Calculated properties

At the DFT-PBEsol level, PtAg<sub>5</sub> (P-6m2, no. 187) shows a near-Fermi-level density of states (DOS, window half-width ≈ 0.2 eV) of 0.328 states/eV per atom, a shear modulus (VRH average) of 46.87 GPa, a Young's modulus (Voigt–Reuss–Hill average) of 126.7 GPa, an elastic tensor component C<sub>11</sub> of 225.1 GPa, an elastic tensor component C<sub>12</sub> of 122.6 GPa and an elastic tensor component C<sub>13</sub> of 86.67 GPa.
According to GW (G₀W₀@PBE), 2H-GaP (at 2 GPa) has a calculated bandgap energy of 2.10 eV. When GaP (P63mc) is measured, the band gap is 2.19 eV (nanostructure, film, 10 K, photoluminescence excitation).